Task: estimate the r²SCAN result for Mg3Ag4Zn2In2 (space group P-3m1).
Answer: magnitude of the In quadrupole coupling constant 46.7 MHz and highest NQR transition frequency for In 7.79 MHz

Q: What does r2SCAN+rVV10 give for NaCePdSe3 (space group P2_1/m)?
A: The volume-normalised absorption cross-section of a small spherical particle in water over 400–700 nm is 13 μm²/μm³ and the volume-normalised absorption cross-section of a small spherical particle in water over 700–1350 nm is 6.3 μm²/μm³.

Task: estimate the r2SCAN+rVV10 result for BaSr2Ni (space group Cmcm).
Answer: ħω_p (intraband, unscreened) 1.84 eV, lowest unscreened intraband plasma energy over electric-field directions 1.75 eV, energy of the lowest plasmon mode 6.55 eV, localised surface plasmon Q factor (−ε1/ε2) for 633 nm light 0.47, solar absorptance αs (opaque) 42 % and visible light transmission (VLT) through a 10 nm film 39 %

Task: estimate the r²SCAN result for TiMn6Si6 (space group P6/mmm).
Answer: largest sphere-integrated spin magnetic moment 2.19 μB

Q: What does r²SCAN give for Tb3Ga5O12 garnet?
A: The elastic constant C11 is 293 GPa, the elastic constant C12 is 122 GPa and the elastic constant C44 is 93.7 GPa.
In the lab, it shows a C44 of 96.7 GPa (single crystal, 1.4 K, ultrasound velocity).

Task: estimate the r2SCAN+rVV10 result for HfSeS (space group C2/m).
Answer: average Bader charge of Hf 2.17 e, average Bader charge of Se -1.02 e and average Bader charge of S -1.14 e

Q: What does r²SCAN give for Y6GeS4 (space group Cmcm)?
A: The resistivity × MFP, worst axis is 49.9 ×10⁻¹⁶ Ω m².

Q: What does HSE give for ordered Hf0.5Ti0.5Se2 (space group P2/m)?
A: The theoretical bandgap energy is 0.5 eV.